First-principles data

When Ni8SiGe7 (space group Pm) is calculated with DFT (LDA) (remark: doubtful: the average over energy may be far from the value at the Fermi level itself, and can even change the other way), the density of states within about 0.4 eV of the Fermi level is 0.302 states/eV per atom. We ran SevenNet-0 (machine-learned potential) on Fe2Li2PAs (space group P4mm) (remark: without LO-TO splitting) and found that its top optical phonon is 325 cm-1. We ran GFN1-xTB (tight binding) on HfSi5N8 (space group I-4) (remark: doubtful: the cell is unstable against strain in DFT) and found that its elastic constant C44 is 80.95 GPa, its Poisson's ratio (Hill average) is 0.343, its longitudinal speed of sound in a polycrystal is 7.739 km/s, its transverse speed of sound in a polycrystal is 3.781 km/s and its elastic Debye temperature is 568.0 K. We ran HSE06@PBE on Ba2PCl (space group R-3m) (biaxial ε_∥ = +3%, (10-10) plane) and found that its calculated smallest direct gap is 1.845 eV. We ran DFT-PBE on Co3Ag3Sn2 (space group Pmm2) (+2% biaxial strain in the (100) plane) (remark: doubtful: the k-mesh, or the interpolation on it, may be too coarse) and found that its net moment is 0.59 μB/atom. When the scandium ruthenium aluminum oxide ScRuAl2O6 (space group R3) is calculated with PET-OMat-S (machine-learned potential) (remark: without LO-TO splitting), the top optical phonon is 666 cm-1. When AlGa2PAs2 (space group P3m1) (biaxial ε_∥ = +1.5%, (11-20) plane) is calculated with DFT-PBEsol (remark: doubtful), the static permittivity is 13.9. We ran PBE+D3(BJ) on the potassium silver bromide KAgBr2 (space group P-3m1) (biaxial ε_∥ = +1.5%, (0001) plane) and found that its energy relative to the unstrained cell is 1.639 meV/atom and its mean in-plane stress, positive in tension is 0.605 GPa. We ran PBE+D3(BJ) on ScSe (space group P-3m1) and found that its calculated band gap is 0.00 eV. When the niobium molybdenum nitride NbMo3N4 (space group C2/m) (biaxial ε_∥ = +0.5%, (010) plane) is calculated with PET-MAD-S 1.6 (machine-learned potential), the energy relative to the unstrained cell is 0.899 meV/atom and the mean in-plane stress, positive in tension is 2.755 GPa. We ran PET-MAD-S 1.6 (machine-learned potential) on the titanium aluminum silicide Ti4AlSi3 (space group I4/mmm) and found that its energy of formation is -0.53 eV/atom. When the thorium platinum silicide ThPt2Si2 (space group I4/mmm) (biaxial ε_∥ = -2.4%, (100) plane) is calculated with DFT-r2SCAN, the lowest optical phonon at the zone centre (negative if imaginary) is 34.36 cm⁻¹. We ran DFT-r2SCAN on Pb2SnTi3O9 (space group P4/mmm) and found that its calculated smallest direct gap is 1.643 eV. We ran DFT-PBEsol on Li8VO6 (space group R-3) and found that its energy of formation is -2.05 eV/atom. When the titanium tungsten nitride TiW2N3 (space group I4/mmm) (at the lattice parameters of ZrW2N3) is calculated with DFT-r2SCAN, the calculated band gap is 0.00 eV. When the magnesium manganese oxide MgMnO2 (space group C2/m) is calculated with DFT-PBEsol (remark: doubtful), the mean electron mass is 1.62 m_e. When NaRbO8I2 (space group R-3m) is calculated with mBJ, the calculated smallest direct gap is 4.969 eV. When the molybdenum iridium platinum silicide Mo3IrPt2Si3 (space group P3m1) is calculated with DFT-PBE, the volume is 17.0 Å³/atom. We ran MACE-MPA-0 (machine-learned potential) on the cobalt platinum nickel silicide CoPt2NiSi4 (space group Pm) and found that its bulk modulus is 184 GPa. We ran WC on NaCl-type SnSb (biaxial ε_∥ = +3%, (001) plane) and found that its volume is 29.8 Å³/atom. When unstrained SnSb (Fm-3m) is measured, the volume is 28.79 Å³/atom (diffraction). When Ti2NbTaSi4 (space group Pmmm) is calculated with rSCAN, the density of states within about 0.2 eV of the Fermi level is 0.462 states/eV per atom. When ScSb5O12 (space group R-3m) is calculated with MACE-MPA-0 (machine-learned potential) (remark: without LO-TO splitting), the top optical phonon is 776 cm-1. We ran revPBE on PbCdSTe (space group Pmm2) and found that its calculated band gap is 0.00 eV. When the indium aluminum phosphide InAlP2 (space group R3m) (biaxial ε_∥ = -2%, (0001) plane) is calculated with DFT-PBE, the lattice constant a is 3.969 Å, the lattice constant c is 80.45 Å, the density is 3.700 g/cm³, the mean distance to the nearest neighbour is 2.429 Å, the shortest distance from In to its first shell of neighbours is 2.502 Å and the longest distance from In to its first shell of neighbours is 2.575 Å. We ran PET-OMat-S (machine-learned potential) on FePtNi3 intermetallic (space group I4mm) (biaxial ε_∥ = -2%, (001) plane) and found that its volume is 11.9 Å³/atom. When the tungsten vanadium oxide WVO4 (space group Cmmm) (biaxial ε_∥ = +2%, (001) plane) is calculated with DFT-PBEsol, the density of states within about 0.2 eV of the Fermi level is 0.535 states/eV per atom. We ran DFT-PBE on the aluminum nitride AlN (space group P63/mmc) and found that its volume is 8.6 Å³/atom. As measured, AlN (P63mc) has a volume of 10.43 Å³/atom (diffraction). We ran SevenNet-l3i5 (machine-learned potential) on CoAg2Cu intermetallic (space group Ama2) (uniaxial [010] strain of +1%) and found that its volume is 14.9 Å³/atom. When the zirconium molybdenum aluminum nitride Zr3Mo2AlN6 (space group P3m1) (uniaxial [0001] strain of +3%) is calculated with DFT-PBEsol, the lattice constant a is 2.943 Å, the lattice constant c is 17.38 Å, the density is 7.344 g/cm³, the mean distance to the nearest neighbour is 2.192 Å, the shortest distance from N to its first shell of neighbours is 2.027 Å and the longest distance from N to its first shell of neighbours is 2.334 Å. We ran DFT-HSE06 on Ga4PAs2Sb (space group P3m1) (remark: doubtful: the step to a band edge, which was taken from another method's bands, may not hold here) and found that its calculated smallest direct gap is 0.316 eV. When Ni2Co2SiGe (space group P3m1) is calculated with DFT-PBE, the net moment is 0.03 μB/atom. We ran SCAN on Ge2Si (space group C2/m) (biaxial ε_∥ = +0.5%, (001) plane) and found that its energy relative to the unstrained cell is 0.558 meV/atom and its mean in-plane stress, positive in tension is 0.859 GPa.